formula & space group & system & theory & remark & result & experiment \\
\hline
LiMnCrF$_{6}$ & P312 & - & r²SCAN & - & formation energy from the elements -3.08 eV atom⁻¹ & - \\
SrTc$_{2}$O$_{8}$ & I4/m & - & GGA-PBE & - & theoretical smallest direct gap 3.28 eV & - \\
PdRhTe$_{2}$ & P$\bar{3}$m1 & - & r2SCAN+rVV10 & - & formation energy from the elements -0.26 eV atom⁻¹ & - \\
C40 VSi$_{2}$ & - & - & r²SCAN & the magnetic order is undecided & total magnetic moment per atom 0.06 μB per atom & - \\
CaLuAlO$_{4}$ & C2/m & - & r²SCAN & - & density 6.62 g/cm3; E$_{coh}$ 6.52 eV atom⁻¹ & - \\
Ca$_{7}$As$_{3}$ & P6$_{3}$mc & - & GGA-PBE & - & cell volume per atom 30.0 Å^3/atom & - \\
Sc$_{2}$CF$_{2}$ & P$\bar{3}$m1 & - & r2SCAN+rVV10 & - & cell volume per atom 12.2 Å^3/atom & - \\
NiMnS$_{2}$ & R3m & - & r2SCAN+rVV10 & - & cell volume per atom 17.0 Å^3/atom & - \\
Y$_{3}$Mn$_{5}$O$_{12}$ & Pm & - & r²SCAN & the magnetic order is undecided & maximum atomic magnetic moment μ$_{max}$ 3.31 μ_B; spontaneous magnetization 0.20 T; energetic preference for ferromagnetism over the lowest-lying alternative ordering -52 meV per magnetic atom & - \\
Li$_{2}$NiP$_{2}$ & P2$_{1}$/c & - & r2SCAN+rVV10 & - & theoretical E$_{g}$ 0.00 eV & - \\
PmCuSi & P6$_{3}$/mmc & - & r²SCAN & - & density 6.58 g/cm3; formation energy with respect to competing phases -49 meV per atom; density of states at the Fermi level 0.43 per eV per atom & - \\
ZrOs2 & P63/mmc & - & r²SCAN & - & theoretical E$_{g}$ 0.00 eV & band gap 0 eV (a metal, no gap) \\
Sr5Co2Fe2O11 & I4/mmm & - & r2SCAN+U & - & total magnetic moment per atom 0.00 μB per atom & - \\
Cr2SiB2 & P63/mmc & no spin & r²SCAN & - & formation energy from the elements -0.25 eV atom⁻¹ & - \\
RhF$_{6}$ & Im$\bar{3}$m & - & HSE & - & theoretical smallest direct gap 3.10 eV & - \\
Mg$_{2}$NiCu & Fm$\bar{3}$m & - & GGA-PBE & - & bulk modulus 80 GPa & - \\
Zr$_{6}$Ta$_{3}$Mo$_{2}$C$_{9}$ & R$\bar{3}$m & no spin & r²SCAN & - & density 8.99 g/cm3; E$_{coh}$ 7.67 eV atom⁻¹; density of states at the Fermi level 0.29 per eV per atom & - \\
Ti$_{4}$Ni$_{5}$Sb$_{4}$ & P$\bar{4}$3m & - & r²SCAN & - & formation energy from the elements -0.48 eV atom⁻¹ & - \\
LaMgCuAg & F$\bar{4}$3m & - & r²SCAN & - & density 6.29 g/cm3; formation energy with respect to competing phases 71 meV per atom; E$_{coh}$ 3.26 eV atom⁻¹; density of states at the Fermi level 1.07 per eV per atom & - \\
Cs$_{2}$AcBr$_{5}$ & Cmcm & - & GGA-PBE & - & cell volume per atom 45.3 Å^3/atom & - \\
ordered W$_{0.5}$Mo$_{0.5}$Se$_{2}$ & Pmma & - & r2SCAN+rVV10 & - & formation energy with respect to competing phases -1 meV per atom & - \\
CoCrO$_{4}$ & Cmmm & - & r2SCAN+U & - & G-modulus 113 GPa; Young's modulus 294 GPa & - \\
CsCr$_{2}$Cl$_{6}$ & Fd$\bar{3}$m & - & GGA-PBE & - & cell volume per atom 28.3 Å^3/atom & - \\
Cs$_{2}$Cr$_{3}$NpO$_{12}$ & R3 & - & r²SCAN & the magnetic order is undecided & total magnetic moment per atom 0.17 μB per atom & - \\
TiGa & Cmcm & - & GGA-PBEsol & - & density 6.26 g/cm3; density of states at the Fermi level 0.74 per eV per atom & - \\
KTl$_{2}$Ag$_{3}$S$_{3}$ & P6$_{3}$/mmc & - & HSE & - & theoretical E$_{g}$ 0.95 eV & - \\
C14 TbMg$_{2}$ & - & - & GGA-PBE & - & G-modulus 21 GPa; Young's modulus 54 GPa & - \\
MoTe$_{2}$ & P31m & - & r2SCAN+rVV10 & - & density 7.47 g/cm3; formation energy with respect to competing phases 138 meV per atom; E$_{coh}$ 3.84 eV atom⁻¹; density of states at the Fermi level 0.22 per eV per atom & MoTe2 (P63/mmc): density 7780 kg/m³, cohesive energy 4.05 eV per atom (heats of formation) \\
MnBr2 & Pna21 & - & r2SCAN+U+rVV10 & - & theoretical E$_{g}$ 4.13 eV & MnBr2 (P-3m1): band gap 4.4 eV (film, 1 layer, 1.7 K, scanning tunnelling spectroscopy) \\
CsLuS$_{2}$ & R$\bar{3}$m & - & DD-r2SCANH with spin-orbit coupling & - & theoretical E$_{g}$ 3.64 eV & - \\
Pb2Sb2Te5 & P-3m1 & - & HSE06 with spin-orbit coupling & - & theoretical E$_{g}$ 0.11 eV & - \\
K$_{2}$TlVS$_{4}$ & I$\bar{4}$2m & - & DD-r2SCANH with spin-orbit coupling & - & minimum direct energy gap less the fundamental gap with the dielectric-dependent hybrid DD-r²SCANH 0.08 eV & - \\